r2SCAN+rVV10 predicts that CdSe (cadmium selenide) (P6$_{3}$/mmc, #194) has a modulus of elasticity in shear of 14 GPa and a modulus of elasticity of 40 GPa. Experimentally, CdSe (P63mc) has a shear modulus of 15.29 GPa (polycrystal, 295 K, from pulse-echo speeds of sound) and a Young's modulus of 42 GPa.
DFT (r2SCAN) predicts that ZrWTeO$_{8}$ (C2, #5) has a modulus of elasticity in shear of 46 GPa and a modulus of elasticity of 116 GPa.
DFT (r2SCAN) predicts that NiAg27Al4 (Pm-3m) has a modulus of elasticity in shear of 30 GPa and a modulus of elasticity of 83 GPa.
DFT (r2SCAN) predicts that Ti6Ta2C7 (Fm-3m) has a modulus of elasticity in shear of 188 GPa and a modulus of elasticity of 453 GPa.
DFT (r2SCAN) predicts that KY$_{3}$In$_{2}$Se$_{6}$ (C2/m, #12) has a modulus of elasticity in shear of 25 GPa and a modulus of elasticity of 61 GPa.
DFT (r2SCAN) predicts that LiBeGa$_{4}$As$_{5}$ (I$\bar{4}$, #82) has a modulus of elasticity in shear of 51 GPa and a modulus of elasticity of 123 GPa.
DFT (r2SCAN) gives CsSc$_{26}$C$_{20}$ (Fm$\bar{3}$m, #225) a modulus of elasticity in shear of 56 GPa and a modulus of elasticity of 145 GPa.
DFT (r2SCAN) gives cubic spinel zinc silicate a modulus of elasticity in shear of 83 GPa and a modulus of elasticity of 220 GPa.
DFT (r2SCAN) gives Cu2WO4 (C2/c) a modulus of elasticity in shear of 32 GPa and a modulus of elasticity of 83 GPa.
r2SCAN+rVV10 predicts that Ba$_{3}$Pd$_{2}$O$_{4}$Br$_{2}$ (I4/mmm, #139) has a modulus of elasticity in shear of 39 GPa and a modulus of elasticity of 96 GPa.
DFT (r2SCAN) gives Sc$_{11}$ThN$_{12}$ (P4/mmm, #123) a modulus of elasticity in shear of 144 GPa and a modulus of elasticity of 348 GPa.
DFT (r2SCAN) predicts that Ti$_{2}$Sn (P6$_{3}$/mmc, #194) has a modulus of elasticity in shear of 67 GPa and a modulus of elasticity of 169 GPa.